Computed values

WMoO₆ in P2₁, monoclinic
functional: DFT-PBEsol
remark: doubtful: this method may have relaxed the cell to another structure than the given one
volume: 13.9 Å³/atom

ZrBr₃ in P6₃/mcm, hexagonal, +0.8% equibiaxial strain in (112̄0)
functional: PBE+D3(BJ)
volume: 30.6 Å³/atom

MnRu₃B₂C₂ in P6̄m2, hexagonal
functional: DFT (LDA)
volume: 9.2 Å³/atom

anatase TiO₂ in I4₁/amd, tetragonal
functional: DFT (LDA)
volume: 11.1 Å³/atom
expt.: volume 11.36 Å³/atom (diffraction)

GaCu₂InO₄ in P3̄m1, trigonal
functional: DFT-PBEsol
volume: 12.5 Å³/atom

Sn2Ge3Te5 in Cm, +1.6% biaxial strain in the (001) plane
functional: DFT-PBE
volume: 30.1 Å³/atom

Ga3NPAs in P3m1, -1.2% biaxial strain in the (11-20) plane
functional: DFT-PBEsol
volume: 17.9 Å³/atom

CaMnFeP2 in I-4m2, +1% biaxial strain in the (001) plane
functional: PET-OMat-S (machine-learned potential)
volume: 14.9 Å³/atom

face-centered cubic Ta
functional: EAM (force field)
volume: 18.6 Å³/atom
expt.: Ta (P-421m): volume 18.41 Å³/atom (diffraction)

CuSbTe2 in R-3m
functional: WC
volume: 24.9 Å³/atom

MgZn₃F₈ in Immm, orthorhombic
functional: DFT-PBEsol
volume: 11.5 Å³/atom

ilmenite NaSbO3 in R-3
functional: DFT-r2SCAN
volume: 12.9 Å³/atom
expt.: volume 12.92 Å³/atom (diffraction)